DFT results

formula; space group; system; theory; remark; result; experiment
Li2CdGeSe2Te2; Fmm2; +2% biaxial strain in the (010) plane; hybrid DFT (HSE06); -; lowest optical phonon at the zone centre (negative if imaginary) 44.82 cm⁻¹; -
SnPt2Se6; C2/m, monoclinic; -; HISS+SOC; -; theoretical smallest direct gap 1.485 eV; -
CdAt2; R-3m, rhombohedral; -; r2SCAN+D3(BJ); doubtful; mean electron effective mass 0.14 electron masses; -
KRhSe2; P-3m1; -; PBEsol+DMFT; -; "largest lasting moment of a d shell in the paramagnet 0.000 μB; largest instantaneous moment of a d shell 1.166 μB"; -
MgLaPt2P2; P-3m1, trigonal; on the lattice of MgLaNi2P2; hybrid DFT (HSE06); without LO-TO splitting; highest zone-center phonon frequency 376 cm⁻¹; -
LaRhAsO; P4/nmm, tetragonal; -; hybrid DFT (HSE06); doubtful: it includes the strain energy of another functional's geometry; formation energy -2.1 eV per atom; -
BeCdSe2; P-4m2, tetragonal; -; rVV10; -; theoretical band gap 1.2 eV; -
Sr4Au; P2/m, monoclinic; -; hybrid DFT (HSE06); -; theoretical band gap 0.0 eV; -
Ti3HfCN3; P4mm, tetragonal; -; hybrid DFT (HSE06); -; theoretical band gap 0.0 eV; -
ZnHg4Se2Te3; I-4m2, tetragonal; -; hybrid DFT (HSE06); -; theoretical smallest direct gap 0.159 eV; -
Mg2ZnSSe2; Imm2, orthorhombic; -; hybrid DFT (HSE06); -; theoretical smallest direct gap 3.320 eV; -
Y3PdAl3Si2; P-62m, hexagonal; -; DFT (r2SCAN); -; theoretical band gap 0.0 eV; -
AgCuHgSnS4; I-4, tetragonal; +1% biaxial strain in the (100) plane; MACE-MPA-0 (machine-learned potential); without LO-TO splitting; highest zone-center phonon frequency 302 cm⁻¹; -
In4Se3S2; C2/m, monoclinic; -; MACE-MPA-0 (machine-learned potential); -; formation energy -0.5 eV per atom; -
LaNi3Zn2; P6/mmm, hexagonal; -; hybrid DFT (HSE06); -; formation energy -0.3 eV per atom; -
CsInI2; R-3m; -; mBEEF; -; formation energy -1.2 eV per atom; -
ScHOSe; P21/m, monoclinic; -; MACE-MPA-0+D3(BJ) (machine-learned potential); -; volume 14 Å³ per atom; -
TiIn3N4; Pm, monoclinic; -; GFN1-xTB (tight binding); -; "shear modulus (Hill average) 29.66 GPa; Young's modulus (Hill average) 80.00 GPa; Poisson's ratio (Hill average) 0.348; longitudinal speed of sound in a polycrystal 4.503 km/s; transverse speed of sound in a polycrystal 2.172 km/s; elastic Debye temperature 296.0 K"; -
TiSiC2; R3m, rhombohedral; -; DFT (r2SCAN); -; "lattice constant a 3.183 Å; lattice constant c 16.03 Å; density 3.540 g/cm³; mean distance to the nearest neighbour 1.930 Å"; -
tetragonal CaWO4; -; +2% uniaxial strain along [001], other dimensions held; optB88-vdW; -; theoretical band gap 3.9 eV; -
Hf2SSe2Te; P3m1, trigonal; +1.5% uniaxial strain along [11-20]; BEEF-vdW; -; volume 28 Å³ per atom; -
MgNbRh2; P4/mmm; -; PBEsol+DMFT; -; "largest lasting moment of a d shell in the paramagnet 0.165 μB; largest instantaneous moment of a d shell 1.724 μB; mass enhancement of the quasiparticles 1.143"; -
β-MgAgSb; -; +2.25% biaxial strain in the (100) plane, other dimensions held; SCAN+rVV10; -; theoretical band gap 0.0 eV; unstrained MgAgSb (I-4c2): band gap 0.16 eV (estimate from experiment)
SnWO5; Amm2, orthorhombic; -; DFT (PBEsol); doubtful: the gap is so narrow that the bands may be crossed or inverted; theoretical smallest direct gap 0.505 eV; -